First-principles data

We ran DFT-PBE on Nb₂O₅ (niobium pentoxide) [Pmmn] and found that its volume is 14.4 Å³/atom. As measured, Nb2O5 (C2/c) has a volume of 11.91 Å³/atom (diffraction).
We ran SevenNet-0 (machine-learned potential) on ordered NiGe₀.₅Si₀.₅ [Pmc2₁] and found that its shear modulus (Hill average) is 35.45 GPa and its Young's modulus (Hill average) is 98.49 GPa.
We ran DFT-PBEsol on Hf₂MgO₅ [Cmcm] (at 5 GPa) and found that its volume is 12.7 Å³/atom.
When Sn4SeTe3 [P4/mmm] is calculated with PET-OMat-S (machine-learned potential) (remark: without LO-TO splitting), the highest zone-center phonon frequency is 116 cm-1.
We ran DFT-PBEsol on Fe₂Ga₄Ge₄NbW [I-42m] (remark: not the ground state) and found that its calculated band gap is 0.00 eV.
We ran DFT-r2SCAN on HfO₂ (hafnium oxide) [C2/m] (+1.6% biaxial strain in the (100) plane) and found that its volume is 14.5 Å³/atom. Experimentally, unstrained HfO2 (P21/c) has a volume of 11.53 Å³/atom (diffraction).
When Ga₂InP₃ [R3] (at 3 GPa) is calculated with PET-OMAD-S (machine-learned potential), the volume is 21.0 Å³/atom.
When HfMo₂N₃ [P6₃/mmc] (+1% biaxial strain in the (11-20) plane) is calculated with DFT-PBEsol, the density of states within about 0.4 eV of the Fermi level is 0.337 states/eV per atom, the energy relative to the unstrained cell is 4.335 meV/atom and the mean in-plane stress, positive in tension is 6.914 GPa.
When ordered Hf₀.₂₅Ti₀.₇₅O₂ [P-4m2] (-0.5% biaxial strain in the (100) plane) is calculated with DFT-PBEsol, the energy relative to the unstrained cell is 0.678 meV/atom and the mean in-plane stress, positive in tension is -1.637 GPa.
When CoCu₂O₅Sr₂ [C2] is calculated with PBE+U, the volume is 12.9 Å³/atom.
When ordered Sn₀.₅Si₀.₅O₂ [Cmmm] (on the lattice of TiSiO4) is calculated with DFT-PBEsol, the static dielectric constant is 10.6.
We ran RPBE on N₄NbZr₃ [Cmmm] (+6.75% shear strain between [001] and [100]) and found that its density of states within about 0.2 eV of the Fermi level is 0.399 states/eV per atom.
We ran rSCAN on Ga₂NP [P3m1] and found that its density of states within about 0.2 eV of the Fermi level is 0.066 states/eV per atom.
When ordered Hf₀.₅Ti₀.₅Se₂ [P-4m2] (at 6 GPa) is calculated with PET-OMAD-S (machine-learned potential), the volume is 20.5 Å³/atom.
When α-Ta2C [P-3m1] (+1.2% biaxial strain in the (0001) plane) is calculated with PET-MAD-S 1.6 (machine-learned potential) (remark: without LO-TO splitting), the highest zone-center phonon frequency is 615 cm-1.
We ran DFT-PBEsol on BiO₄Se₂Y₃ [Amm2] (+1% biaxial strain in the (010) plane) and found that its volume is 17.6 Å³/atom.
We ran DFT-PBE on a 2D form of GeSe (germanium selenide) (-3% biaxial strain in its plane) (remark: without LO-TO splitting) and found that its highest zone-center phonon frequency is 223 cm-1.
When Mo₂N₅Ti₂Zr [C2/m] (-2% biaxial strain in the (001) plane) is calculated with DFT-PBE, the density of states within about 0.2 eV of the Fermi level is 0.448 states/eV per atom, the energy relative to the unstrained cell is 16.05 meV/atom and the mean in-plane stress, positive in tension is -12.60 GPa.
When Ba₄CaO₁₅Zr₅ [Cmmm] (+2% uniaxial strain along [001]) is calculated with DFT-PBE, the lattice constant a is 5.936 Å, the lattice constant b is 29.60 Å, the lattice constant c is 4.294 Å, the density is 5.659 g/cm³, the mean distance to the nearest neighbour is 2.268 Å and the shortest distance from Ba to its first shell of neighbours is 2.923 Å.
When AgZr [R-3m] is calculated with rev-vdW-DF2 (remark: doubtful: it includes the strain energy of another functional's geometry), the energy relative to the P4/nmm structure is 212.6 meV/atom.
When InNi₂Sb [P2₁] (at 3 GPa) is calculated with DFT-PBEsol, the longest distance from Sb to its first shell of neighbours is 2.760 Å and the change in volume is -3.430 %.
When 4H-SiC [P63mc] (+0.8% uniaxial strain along [1-100]) is calculated with GFN1-xTB (tight binding), the volume is 11.3 Å³/atom. Experimentally, unstrained SiC (R3m) has a volume of 10.36 Å³/atom (diffraction).
We ran PET-OMat-S (machine-learned potential) on Au₃Hf [R-3m] and found that its bulk modulus is 141 GPa.
When Cu₂CoSnSe₄ (copper cobalt tin selenide) [Fmm2] is calculated with DFT-r2SCAN, the net magnetic moment is 0.00 μB/atom.
When C₂SiW [P3m1] (-0.5% uniaxial strain along [11-20]) is calculated with DFT-PBEsol, the volume is 11.5 Å³/atom.
We ran DFT-PBE on AlBN2 [R3m] (remark: without LO-TO splitting) and found that its highest zone-center phonon frequency is 1006 cm-1.
When TiSiO4 [Cmmm] (+3% biaxial strain in the (001) plane) is calculated with PET-MAD-S 1.6 (machine-learned potential), the lowest optical phonon at the zone centre (negative if imaginary) is 63.01 cm⁻¹.
When Pb₆Se₃Sn₂Te₅ [Amm2] is calculated with GFN1-xTB (tight binding), the lowest optical phonon at the zone centre (negative if imaginary) is -55.22 cm⁻¹.
We ran PET-MAD-S 1.6+D3(BJ) (machine-learned potential) on LaTaO4 [P-4m2] and found that its volume is 12.3 Å³/atom. As measured, LaTaO4 (Cmc21) has a volume of 13.70 Å³/atom (diffraction).
We ran DFT-PBE on Cu₂Ni [Fm-3m] and found that its longitudinal speed of sound in a polycrystal is 4.155 km/s, its transverse speed of sound in a polycrystal is 1.080 km/s and its elastic Debye temperature is 152.8 K.
When β-silicon nitride is calculated with DFT (LDA), the volume is 10.3 Å³/atom. In the lab, it shows a volume of 10.39 Å³/atom (200 K, diffraction).
We ran DFT (LDA) on TiSn3S3Se5 [P3m1] and found that its volume is 22.4 Å³/atom.